Simulation summary

compound  space group  experiment  method  remark  result
Na₂GeO₂  C2/c  -  PBE  doubtful  lowest optical phonon at the zone centre (negative if imaginary) -148.8 cm⁻¹
InPO3  R32  -  HSEsol  -  calculated band gap 1.80 eV
rock-salt NaF  Fm-3m  volume = 12.44 Å³/atom (303 K, diffraction)  LDA  -  volume 11.6 Å³/atom
ordered Si₀.₅Sn₀.₅  Cm  -  r2SCAN  doubtful: it includes the strain energy of another functional's geometry  formation energy 0.14 eV/atom